C5H5ClIAs [P21/m], at 3 GPa
functional: DD-RSH-CAM
calculated band gap: 3.78 eV

V-Ru-Fe compound V₅RuFe₄ [P4/mmm]
functional: PBEsol+SOC
calculated band gap: 0.00 eV

ordered Sn₁.₅Si₁.₅N₄ [C2], +1.5% uniaxial strain along [001], other dimensions held
functional: DFT (LDA)
calculated band gap: 1.45 eV

Hf-Ta-Fe compound HfTa₂Fe₃ [P4/mmm], on the lattice of NbTa2Fe3
functional: WC
calculated band gap: 0.00 eV

V-Pd-Pt compound VPdPt [Fddd]
functional: DFT-HSE06
calculated band gap: 0.00 eV

AlMoN2 [P-3m1]
functional: LAK
calculated band gap: 0.00 eV

Cu6V2S4TeSe3 [Cm]
functional: GLLB-SC
calculated band gap: 1.29 eV

In2GaTeSe2 [Cm], -2% uniaxial strain along [100]
functional: N12
calculated band gap: 0.54 eV

ordered Cu₂Zn₀.₅Cd₀.₅SnS₄ [C2], +1% biaxial strain in the (001) plane
functional: DFT-PBEsol
calculated band gap: 0.00 eV

Mg4PbSiO8 [P3m1]
functional: rSCAN
calculated band gap: 2.62 eV

AsB₇N₃P₃ [Imm2]
functional: PBE0
calculated band gap: 1.88 eV

lead copper oxide PbCu₂O₃ [Cmmm]
functional: DFT-HSE06
calculated band gap: 0.00 eV

Nd-Cu-In compound NdCuIn₃ [I4mm]
functional: DFT-HSE06
calculated band gap: 0.00 eV

Al₅InP₃Sb₃ [P3m1]
functional: mBEEF
calculated band gap: 0.16 eV

vanadium tungsten nitride V₂WN₃ [P3]
functional: DFT (LDA)
calculated band gap: 0.00 eV

indium aluminum selenide In₂AlSe₄ [I-42m]
functional: DFT-PBEsol
calculated band gap: 0.00 eV

Ba-Co-Zn-Al compound BaCoZnAl [R3m], +4.5% biaxial strain in the (11-20) plane, other dimensions held
functional: DFT-r2SCAN
calculated band gap: 0.00 eV

S₃Se₂TeTi₃ [P3m1], on the lattice of Mo3S3Se2Te
functional: rev-vdW-DF2+SOC
calculated band gap: 0.00 eV

zinc oxide [P6₃mc]
functional: GW (G0W0 from PBE)
calculated band gap: 1.83 eV
experimental value: ZnO (phase not stated): band gap 3.4 eV (bulk, experimental value)

wurtzite magnesium telluride [P6₃mc], -4.5% uniaxial strain along [11-20], other dimensions held
functional: DFT-PBEsol
calculated band gap: 2.41 eV
experimental value: unstrained MgTe (β, wurtzite, P63mc): band gap 3.49 eV (direct)

U-Pd-In compound UPdIn [P-62m]
functional: DFT-PBEsol
calculated band gap: 0.00 eV
experimental value: band gap 0 eV (a metal, no gap)

lithium barium bismuth oxide LiBa₄Bi₃O₁₂ [Im-3m], +2% uniaxial strain along [111], other dimensions held
functional: DFT-HSE06
remark: doubtful: two programs disagree under PBEsol
calculated band gap: 1.99 eV

strontium rhodium hydride Sr₂RhH₅ [I4mm]
functional: DFT (LDA)
calculated band gap: 0.53 eV

C₇H₉N [Fdd2], at 1.5 GPa
functional: HSE06+D3
calculated band gap: 5.26 eV

tungsten hexachloride [R-3]
functional: mTASK
calculated band gap: 2.55 eV

potassium copper bromide K₄CuBr₅ [R3m]
functional: DFT-HSE06
calculated band gap: 3.01 eV

LiAg2BiCl6 [R3]
functional: CAM-B3LYP
calculated band gap: 7.20 eV

Ce-Li-In compound CeLi₂In [P4/mmm]
functional: HSE03
calculated band gap: 0.00 eV

In3Al2P3Sb2 [Imm2]
functional: mTASK
calculated band gap: 1.58 eV

Ca-La-Mg compound CaLaMg [I4mm]
functional: DFT-HSE06
calculated band gap: 0.00 eV

CsTaBr6 [C2/m]
functional: vdW-DF-C09
remark: doubtful: it relaxed to a cell whose proportions differ from the given one's by over 8%
calculated band gap: 1.38 eV

Hf-Co-Cu-Al compound Hf₂CoCu₃Al₂ [P3m1]
functional: DFT-HSE06
calculated band gap: 0.00 eV